Simulation summary

| Formula | Space group | experimental value | Functional | Average volume per atom [Å³ per atom] |
|---|---|---|---|---|
| Gd1 In1 | P4/mmm | volume 26.70 Å³/atom (diffraction) | DFT (r2SCAN) | 26.9 |
| O7 Pb2 Tb2 | Fd-3m | - | DFT (r2SCAN) | 13.8 |
| Co4 O13 Sr6 | Cmmm | - | DFT (r2SCAN) | 13.1 |
| CaCu5-type lanthanum pentanickel | P6/mmm | volume 14.42 Å³/atom (diffraction) | DFT (r2SCAN) | 14.0 |
| KCaAs | P4/nmm | - | DFT (r2SCAN) | 33.3 |
| PdSc16W15N48 | P1 | - | DFT (r2SCAN) | 11.6 |
| MgFeGaO4 | Imma | - | r2SCAN+U | 10.6 |
| La3Ru2Sn3 | Cmcm | - | DFT (r2SCAN) | 26.4 |
| Al1 N2 Sc1 | Pmc21 | - | hybrid DFT (HSE06) | 12.1 |
| discandium carbide | P-3m1 | - | DFT (r2SCAN) | 18.1 |
| Al2 Cd5 Te8 | I-4m2 | - | r2SCAN+rVV10 | 33.3 |
| Ba1 Li2 Se2 | I4/mmm | - | DFT (r2SCAN) | 23.3 |
| As3 Mn4 Rh2 | Amm2 | - | DFT (r2SCAN) | 15.2 |
| cesium orthophosphate | Pnma | - | DFT (r2SCAN) | 22.1 |
| Cs3 O6 Te2 Tl1 | P-3 | - | hybrid DFT (HSE06) | 26.1 |
| Tb4Rh7As6 | Im-3m | - | DFT (r2SCAN) | 17.2 |